{"formula": "AgCd2GaS4", "sg": "I-42m", "xc": "vdW-DF3-opt2", "volume [Å³ per atom]": 23, "experiment": "AgCd2GaS4 (Pmn21): volume 23.30 Å³/atom (293 K, diffraction)"}